Q: What does MS-PBEl give for SnNi₂Zr [P6₃/mmc] (remark: doubtful: it includes the strain energy of another functional's geometry)?
A: The heat of formation is -0.59 eV/atom.

Q: What does PET-OMat-S (machine-learned potential) give for Zn₃P₂O₈ [Cmce]?
A: The volume is 11.9 Å3/atom.
In the lab, Zn3P2O8 (C2/c) shows a volume of 12.80 Å³/atom (diffraction).

Q: What does rev-vdW-DF2 give for NiPt₃S₈ [R3̄m] ((101̄0) plane strained biaxially by +1.6%)?
A: The volume is 19.7 Å3/atom.

Q: What does vdW-DF2 give for ScHf2Fe9 [R-3m] (-4.5% uniaxial strain along [0001])?
A: The magnetization M is 0.89 Bohr magnetons per atom.

Q: What does DFT (r2SCAN) give for TaSrNO₂ [Ima2] ((001) plane strained biaxially by -4.5%)?
A: The volume is 12.7 Å3/atom.

Task: estimate the DFT (r2SCAN) result for AgCaTeBr [R3̄m] (at the lattice parameters of CaAgTeI).
Answer: reciprocal of the direction-averaged inverse hole effective mass 0.595 m_e

Task: estimate the rev-vdW-DF2 result for VMo2TaSe8 [P3m1] (+1.5% uniaxial strain along [11-20]).
Answer: magnetization M 0.07 Bohr magnetons per atom

Task: estimate the DFT (PBEsol) result for BiSn₂PSe₅ [Cmc2₁].
Answer: density 6.045 g cm⁻³, average nearest-neighbor distance 2.682 Å, cell length a 3.848 Å, lattice constant b 16.80 Å, unit cell dimension c 14.82 Å and mean distance between the phosphorus site and the 6 closest atoms 2.601 Å

Task: estimate the DFT (PBEsol) result for CdMg₃O₄ [R3̄m].
Answer: electron effective mass m* 0.36 m_e

Q: What does WC give for AgCuPt₆Fe₂ [Cm]?
A: The magnetization M is 0.78 Bohr magnetons per atom.

Task: estimate the MS-B86bl result for IrNdAs [I4₁md] (at the lattice parameters of NdIrP).
Answer: electronic DOS in a window of about ±0.2 eV centered on the Fermi energy 0.686 states/eV per atom, near-E_F spin polarization 20.07 % and max. atomic spin moment m_s 2.815 μB

Task: estimate the DFT (r2SCAN) result for AuSrAs [P6̄m2] ((0001) plane strained biaxially by +0.8%).
Answer: volume 25.1 Å3/atom